When MgScSi2 (space group P4/mmm) is calculated with MS-B86bl, the atomic volume is 17.4 A^3/atom. We ran mBEEF on In2Al3P2Sb3 (space group R3m) and found that its calculated minimum direct band gap is 0.255 eV. When BaCaCu2Si2 (space group No. 164) is calculated with MACE-MPA-0 (machine-learned potential), the C44 is 28.56 GPa, the Hill-averaged Poisson ratio is 0.268, the longitudinal sound velocity vl (polycrystalline) is 4.356 km/s, the shear sound speed (polycrystalline) is 2.454 km/s and the elastic-constant Debye temperature TD is 287.1 K. We ran r2SCAN+D3(BJ) on Au2AgAl (space group No. 166) and found that its lowest zone-center optical phonon frequency (negative if imaginary) is 54.13 cm^-1. When Sc3In2GaN6 (space group No. 156) (+1.12% shear, axes [1-100] and [0001]) is calculated with evGW@r2SCAN, the calculated minimum direct band gap is 2.336 eV. We ran PET-MAD-S 1.6 (machine-learned potential) on NaCaLaF6 (space group No. 143) and found that its ΔEf is -4.10 eV per atom. We ran DFT (r2SCAN) on Cr2FeAl (space group No. 47) (remark: doubtful: it relaxed to a cell whose proportions differ from the given one's by over 8%) and found that its atomic volume is 13.0 A^3/atom. When Sn3Si2C3 (space group No. 42) is calculated with TM, the D(E) averaged from about 0.2 eV below to about 0.2 eV above EF is 0.565 states/eV per atom. In the lab, Ca2SiO4 (P21/c) shows a volume of 12.24 Å³/atom (diffraction). When K2NiF4-type dicalcium silicate (space group No. 139) is calculated with hybrid DFT (HSE06), the atomic volume is 10.6 A^3/atom. When ZrPtSi (space group No. 62) is calculated with DFT (PBEsol) (remark: without LO-TO splitting), the highest optical phonon frequency at Γ is 388 cm^-1. We ran DFT (r2SCAN) on In3AlSbAs3 (space group No. 25) (at the lattice parameters of In3AlSbP3) and found that its lowest zone-center optical phonon frequency (negative if imaginary) is 45.08 cm^-1. Experimentally, TiAl2 (Cmmm) has a volume of 16.09 Å³/atom (diffraction). When TiAl2 (space group No. 65) is calculated with r2SCAN-L, the atomic volume is 15.6 A^3/atom. We ran hybrid DFT (HSE06) on Ta6NiPt (space group No. 200) and found that its lowest zone-center optical phonon frequency (negative if imaginary) is 86.90 cm^-1. We ran PBEsol+DMFT on Hf4ZrTiN4 (space group No. 10) and found that its calculated VBM–CBM gap is 0.00 eV. In the lab, unstrained TeO2 (P41212) shows a volume of 14.70 Å³/atom (diffraction). When paratellurite (tellurium dioxide) (+1.2% uniaxial strain parallel to [100]) is calculated with r2SCAN+rVV10, the atomic volume is 14.5 A^3/atom. We ran hybrid DFT (HSE06) on SrHfF6 (space group No. 225) and found that its calculated VBM–CBM gap is 9.29 eV. When strontium disilicide (space group No. 186) is calculated with DFT (r2SCAN) (remark: doubtful), the electron-phonon resistivity at 300 K is 31.1 micro-ohm cm. When Cu2ZnCdV2O8 (space group C2/m) is calculated with r2SCAN+D3(BJ), the ΔEf is -1.81 eV per atom. When Ga3Al3P4As2 (space group Pmm2) is calculated with DD-RSH-CAM, the calculated minimum direct band gap is 2.165 eV. When Zr3CN2 (space group No. 164) (at the lattice parameters of Ti3CN2) is calculated with DFT (r2SCAN), the ρ × λ parallel to the c axis is 7.238 10⁻¹⁶ Ω m². When Ca2Y2AgAuTe6 (space group No. 38) ((001)-plane biaxial strain: -1%) is calculated with HSEsol, the calculated minimum direct band gap is 1.378 eV. We ran PET-OMAD-S (machine-learned potential) on In3P2Sb (space group No. 119) and found that its C44 is 31.37 GPa, its Hill-averaged Poisson ratio is 0.312, its empirical Vickers hardness estimate is 3.520 GPa, its longitudinal sound velocity vl (polycrystalline) is 4.060 km/s, its shear sound speed (polycrystalline) is 2.121 km/s and its elastic-constant Debye temperature TD is 232.1 K. When Zr3TiS8 (space group R-3m) is calculated with DFT (PBEsol), the calculated VBM–CBM gap is 0.00 eV. When Nb2VC3 (space group No. 164) is calculated with DFT (PBEsol), the ρλ perpendicular to the c-axis is 8.606 10⁻¹⁶ Ω m², the ρ × λ parallel to the c axis is 8.761 10⁻¹⁶ Ω m², the Hill-averaged Poisson ratio is 0.231, the longitudinal sound velocity vl (polycrystalline) is 9.011 km/s, the shear sound speed (polycrystalline) is 5.332 km/s and the elastic-constant Debye temperature TD is 808.8 K.